First-principles data

Formula; Space group; observed; Theory; Result
hexagonal ZnSe (zinc monoselenide); P6₃/mmc; ZnSe (F-43m): volume 22.55 Å³/atom (diffraction); r2SCAN; atomic volume 19.0 A^3/atom
tetragonal Fe₂Ca₃O₅F₂; I4/mmm; -; WC; "DOS near E_F (about ±0.4 eV) 0.326 states/eV per atom; spin polarization around the Fermi energy -28.58 %; maximum spin magnetic moment on a single atom 3.307 μB"